When Hg2GeSe4 (I-4) is measured, the optical gap is 1.17 eV (at an unstated temperature, by diffuse reflectance). We ran rVV10 on Hg$_{2}$GeSe$_{4}$ in I$\bar{4}$2m and found that its calculated lowest direct band-gap energy E$_{dir}$ is 0.440 eV.
When SnBa$_{2}$Te$_{3}$ in C2/c is calculated with r²SCAN, the average volume per atom is 41.1 Å3/atom.